First-principles data

With PBE, we obtain for TiN in P-6m2 (on the lattice of WN) a magnetization M of 0.35 μ_B/atom. In the lab, GaN (zincblende, wurtzite) shows a hole mass of 0.6 m_e (300 K). With LDA, we obtain for gallium nitride (GaN) in P63/mmc, hexagonal a direction-averaged hole mass mh (harmonic mean) of 1.464 m₀. With WC, we obtain for Au (ε_biax = +4.5% in the (001) plane) a density of electronic states g(E) within roughly 0.2 eV on either side of the Fermi level of 0.296 states/eV per atom and a mean magnitude of the group velocity on the Fermi surface of 13.32 10⁵ m/s. With PBEsol, we obtain for lithium phosphide (Li3P) in P6/mmm, hexagonal a calculated E_gap of 0.87 eV. Calculations on zirconium hafnium titanium oxide (Zr2HfTiO8) in P1, triclinic with TPSS yield a calculated E_gap of 2.85 eV. With r2SCAN, we obtain for Zn2SSe in P-4m2, tetragonal a mean atomic volume of 21.1 Å³/atom. When GaNi3 (Pm-3m) is measured, the C11 is 191.1 GPa (rectangular parallelepiped resonance). With PBEsol, we obtain for the Ga-Ni compound GaNi3 in Pm-3m, cubic a density of electronic states g(E) within roughly 0.2 eV on either side of the Fermi level of 0.921 states/eV per atom, a mean magnitude of the group velocity on the Fermi surface of 2.367 10⁵ m/s, a spin polarization near EF of -40.53 %, a polycrystalline shear modulus in the Voigt-Reuss-Hill approximation of 85.75 GPa, a modulus of elasticity (Hill average) of 226.4 GPa and a c11 of 271.9 GPa. Calculations on B2NP in R3m, rhombohedral (ε_biax = -2% in the (0001) plane) with PET-MAD-S 1.6 (machine-learned potential) yield a lowest optical-branch frequency at the BZ center (negative for an imaginary mode) of 305.7 1/cm. With r2SCAN, we obtain for hafnium zirconium oxide (HfZr2O6) in Immm, orthorhombic (under 16 GPa) a calculated smallest direct gap of 4.359 eV. With SevenNet-l3i5 (machine-learned potential), we obtain for Ti4CP in I-4m2, tetragonal an incompressibility of 94 GPa. With PBE, we obtain for a 2D slab of Sb2Te3 (-1.5% in-plane biaxial strain) a lowest optical-branch frequency at the BZ center (negative for an imaginary mode) of 45.02 1/cm. With PBE, we obtain for barium calcium titanium oxide (BaCaTi2O6) in P4/mmm, tetragonal (with the lattice vectors of BaSrTi2O6) a calculated smallest direct gap of 2.110 eV.